1. monoclinic BaHfSi2O7 [No. 5]: r²SCAN shifted to the HSE06 gap energy at which direct absorption first reaches 1 per micrometre 6.79 eV, calculated absorption onset relative to the band gap 0.11 eV, energy at which direct absorption first reaches 10 per micrometre 7.04 eV, direct absorption coefficient at 589 nm 0.00 per μm, η_max of an ideal 0.5 μm thick solar cell (direct transitions only) 0.0 %
2. trigonal Ba3Pd4Zn2In2 [No. 164]: DFT (r2SCAN) intraband plasma frequency 3.68 eV, root-mean-square Fermi velocity 6.23 ×10⁵ m/s, electrical resistivity times electron MFP 24.2 ×10⁻¹⁶ Ω m², minimum plasma frequency 2.94 eV, maximum plasma frequency 4.00 eV, ρλ product along the best axis 19.9 ×10⁻¹⁶ Ω m²
3. monoclinic Ba4WN4Cl2 [No. 11]: r²SCAN+rVV10 electron occupation of the 5p subshell per barium atom 6.0, occupied Ba 5p band center relative to the valence band maximum -12.15 eV, electron occupation of the 5d subshell per tungsten atom 3.9, occupied W 5d band center relative to the valence band maximum -2.87 eV, electron occupation of the 2p subshell per nitrogen atom 4.4, occupied N 2p band center relative to the valence band maximum -1.50 eV
4. rhombohedral YNi2Ge [No. 166]: DFT (r2SCAN) real part of the dielectric function at 633 nm -6.7, ε2 at 633 nm 14
5. monoclinic La6Ag3Al [No. 11]: DFT (r2SCAN) cell volume per atom 29.5 Å3/atom
6. tetragonal SrAg6In2 [No. 123]: DFT (r2SCAN) hyperbolic bandwidth 0.00 eV, average interband contribution to Im(ε) in the 800–2500 nm range 44
7. cubic K2NiH6 [No. 225]: r²SCAN shifted to the HSE06 gap long-wavelength index of refraction 1.70, optical dielectric constant 2.90, index of refraction n for 589 nm light 1.75, Abbe's number 22, energy at which direct absorption first reaches 1 per micrometre 4.89 eV, calculated absorption onset relative to the band gap 0.26 eV
8. tetragonal CoNiPd2 [No. 123]: DFT (r2SCAN) shortest Co–Pd distance 2.60 Å, shortest Ni–Pd distance 2.60 Å
9. monoclinic Bi3HfNbO9 [No. 4]: r²SCAN shifted to the HSE06 gap+SOC n(589 nm, E ⊥ ab) 2.38, n (E ∥ b, λ = 589 nm) 2.42, a-axis refractive index at 589 nm 2.44
10. BaPdPtIn2 [P4/nmm]: DFT (r2SCAN) real part of the dielectric function at 633 nm -8.8, ε2 at 633 nm 13
11. tetragonal Cu12GeSi3 [No. 123]: DFT (r2SCAN) Im ε_inter at ħω = 0.5 eV 21, Im ε_inter at ħω = 0.75 eV 19, Im ε_inter at ħω = 1 eV 26, Im ε_inter at ħω = 1.25 eV 27, Im ε_inter at ħω = 1.5 eV 23, Im ε_inter at ħω = 2 eV 7.3
12. V2Mo2Cr [Cmcm]: DFT (r2SCAN) ρλ along the worst axis 16.3 ×10⁻¹⁶ Ω m², transport spin polarisation -7 %
13. Rb2Mn(SO4)2·6H2O [P21/c]: r²SCAN+U cell volume per atom 11.2 Å3/atom [lab value: volume = 11.34 Å³/atom (293 K, diffraction)]
14. tetragonal Cs3Pa2O5F2 [No. 139]: DFT (r2SCAN) shortest Pa–O distance 2.22 Å, shortest Pa–F distance 2.36 Å, shortest Cs–F distance 3.11 Å, shortest Cs–O distance 3.13 Å
15. monoclinic C4H4N4O2Zn [No. 14]: r²SCAN+rVV10 cell volume per atom 9.8 Å3/atom [lab value: volume = 10.32 Å³/atom (293 K, diffraction)]
16. rhombohedral La3ScS6 [No. 148]: r²SCAN+rVV10 EFG Vzz (La) -7.15 ×10²¹ V/m², La-site field-gradient asymmetry parameter 0.58, magnitude of the La quadrupole coupling constant 35.6 MHz, frequency of the uppermost La NQR line 7.36 MHz
17. orthorhombic SrCoO3 [No. 33]: r²SCAN+U largest sphere-integrated spin magnetisation 0.93 μB, avg. spin splitting (VBM − 1 eV to VBM) 0.021 eV, average spin splitting in the lowest 1 eV of unoccupied states 0.013 eV, E(best non-AM order) − E(best AM order) -0.1 meV per magnetic atom [lab value: SrCoO3 (cubic perovskite, Pm-3m): ordered moment = 2.1 μB (polycrystal, for Co, electrochemical synthesis)]
18. trigonal NaPuCl6 [No. 162]: r²SCAN+rVV10 magnetization M 0.00 Bohr magnetons per atom
19. orthorhombic Sm2Co5B2 [No. 63]: DFT (r2SCAN) shortest Co–B distance 2.01 Å, Co–Co nearest-neighbor distance 2.50 Å, shortest Sm–Co distance 2.87 Å
20. tetragonal Y2MgGa9 [No. 123]: DFT (r2SCAN) N(EF) 0.38 per eV per atom
21. monoclinic La2Ru2CP2 [No. 12]: DFT (r2SCAN) ρλ along the worst axis 29.8 ×10⁻¹⁶ Ω m²
22. orthorhombic CaPd3Al5 [No. 63]: DFT (r2SCAN) Im ε_inter at ħω = 3 eV 10, Im ε_inter at ħω = 5 eV 5.3
23. pyrite-type MnSe2: DFT (r2SCAN) EFG Vzz (Mn) 0.67 ×10²¹ V/m², Mn-site field-gradient asymmetry parameter 0.36, magnitude of the Mn quadrupole coupling constant 5.31 MHz, frequency of the uppermost Mn NQR line 1.56 MHz, EFG Vzz (Se) 50.9 ×10²¹ V/m², Se-site field-gradient asymmetry parameter 0.00
24. VCrAlC [P-3m1]: DFT (r2SCAN) magnetization M 0.00 Bohr magnetons per atom
25. tetragonal Cu2GaAlTe4 [No. 121]: r²SCAN+rVV10 shifted to the HSE06 gap RI at 589 nm (polarization ⊥ c) 3.50, real part of the refractive index for E ∥ c at 589 nm 3.62
26. hexagonal Zr7Pt3 [No. 186]: DFT (r2SCAN) rigidity modulus 34.8 GPa, tensile modulus 94.8 GPa, Poisson coefficient 0.36, calculated density 9.39 g/cm^3, bulk modulus B 114 GPa, elastic anisotropy (universal index) 0.03
27. cubic perovskite TlMnF3: r²SCAN+U CBM effective mass 0.49 m_e
28. orthorhombic Ta6Mn5Co [No. 71]: DFT (r2SCAN) normalized volume derivative of the magnetic moment, (V/M)(dM/dV) 0.78, bulk modulus B 246 GPa
29. hexagonal InBi [No. 186]: r²SCAN+rVV10 calculated E_gap 0.00 eV
30. leningradite PbCu3V2O8Cl2: r²SCAN+U formation energy per atom -1.60 eV atom⁻¹
31. Y2AlGe2 [P4/mbm]: DFT (r2SCAN) mean atoms-in-molecules (AIM) charge on Y 1.52 e, mean atoms-in-molecules (AIM) charge on Al 0.48 e, mean atoms-in-molecules (AIM) charge on Ge -1.76 e
32. cubic MnFe3Co4 [No. 229]: r²SCAN+SOC m_orb(Mn) for M ∥ a 0.007 μB, m_orb(Fe) for M ∥ a 0.043 μB, m_orb(Co) for M ∥ a 0.056 μB